First-principles data

1. ZrHf2C2Si [P3m1], (0001) biaxial strain, ε = -2.4%: PET-OMat-S (machine-learned potential) V/N 14 A^3/atom
2. HfSi5C4Ge2 [Pmm2], -0.8% biaxial strain in the (100) plane: PET-MAD-S 1.6 (machine-learned potential) V/N 14 A^3/atom
3. Fe2OSeI2 [P4mm]: rev-vdW-DF2 V/N 21 A^3/atom
4. GaB3N2As2 [Imm2]: r2SCAN+D3(BJ) V/N 16 A^3/atom
5. ZrSiC2 [P-6m2]: rev-vdW-DF2 V/N 13 A^3/atom
6. Cd4SSe3 [P3m1]: PET-OMat-S (machine-learned potential) V/N 29 A^3/atom
7. Ca3AsSb [Pmm2], (001) biaxial strain, ε = +1%: PET-OMAD-S (machine-learned potential) V/N 36 A^3/atom
8. TiMoSi2 [Pmmm]: SCAN V/N 14 A^3/atom
9. ScAl3O6 [R3]: SevenNet-0 (machine-learned potential) V/N 9 A^3/atom
10. La2NP [R-3m]: vdW-DF2 V/N 25 A^3/atom
11. sodium thiophosphate [P-421c], under 6 GPa pressure: PBEsol V/N 18 A^3/atom [experiment: Na3PS4 (P-421c) at ambient pressure: volume 21.44 Å³/atom (300 K, diffraction)]
12. tetragonal STO [I4/mcm]: PBE V/N 12 A^3/atom [experiment: volume 11.84 Å³/atom (diffraction)]
13. Zr2CN [P4/mmm]: r²SCAN V/N 13 A^3/atom
14. Pt3PdGeSi3 [Pm], (100) biaxial strain, ε = -1.5%: PBE V/N 15 A^3/atom
15. Sc2H3P3O9 [P63/m], (0001) biaxial strain, ε = -1.5%: PBE V/N 14 A^3/atom [experiment: unstrained Sc2H3P3O9 (P63/m): volume 13.52 Å³/atom (293 K, diffraction)]
16. In5AlN3As3 [Cm], [010] axis strained uniaxially by +0.75%: SevenNet-0 (machine-learned potential) V/N 21 A^3/atom
17. SiCO4 [Cmmm], under 20 GPa pressure: MACE-MPA-0+D3(BJ) (machine-learned potential) V/N 7 A^3/atom
18. TiTaSiGe [Pmm2], (010) biaxial strain, ε = +1.6%: PET-OMAD-S (machine-learned potential) V/N 16 A^3/atom
19. zinc blende gallium arsenide, [111] axis strained uniaxially by +2%: GFN1-xTB (tight binding) V/N 24 A^3/atom [experiment: unstrained GaAs (F-43m): volume 22.59 Å³/atom (diffraction)]
20. rock salt sodium fluoride [Fm-3m], under 2 GPa pressure: rSCAN V/N 12 A^3/atom [experiment: NaF (Fm-3m) at ambient pressure: volume 12.44 Å³/atom (303 K, diffraction)]
21. Sr2TiRuO6 [P4/mmm], at 2 GPa: PET-OMat-S (machine-learned potential) V/N 12 A^3/atom
22. Mo2Co [Fm-3m], under 6 GPa pressure: AM05 V/N 15 A^3/atom
23. ordered Ta0.5Nb0.5C [C2/m]: PET-OMat-S (machine-learned potential) V/N 11 A^3/atom
24. MoSi2-type Hf2Cu, (001) biaxial strain, ε = +0.8%: PBEsol V/N 18 A^3/atom [experiment: unstrained Hf2Cu (I4/mmm): volume 18.64 Å³/atom (diffraction)]
25. Ba3Ti2ZrO9 [Cmmm]: PET-OMat-S+D3(BJ) (machine-learned potential) V/N 14 A^3/atom
26. Sn2Pb5Si [P3m1]: PBE V/N 39 A^3/atom
27. TaMoSe4 [P-6m2]: r2SCAN+rVV10 V/N 22 A^3/atom
28. ScLuAl2O6 [P21/c]: PBEsol V/N 11 A^3/atom
29. Ta2W3N5 [P-6m2]: PBE V/N 11 A^3/atom
30. Rb3Au3Sb2 [R-3m], [0001] axis strained uniaxially by -0.75%: PET-OMAD-S (machine-learned potential) V/N 32 A^3/atom [experiment: unstrained Rb3Au3Sb2 (R-3m): volume 32.49 Å³/atom (diffraction)]
31. PbSn4Te5 [I4/mmm]: optB88-vdW V/N 35 A^3/atom
32. cobalt aluminide [P213]: PET-OMAD-S (machine-learned potential) V/N 12 A^3/atom